{"compound": "As1 Ni1 Rh1", "space_group": "P4/nmm, tetragonal", "method": "SevenNet-l3i5 (machine-learned potential)", "volume [Å³ per atom]": 13.4, "experiment": "volume = 13.05 Å³/atom (diffraction)"}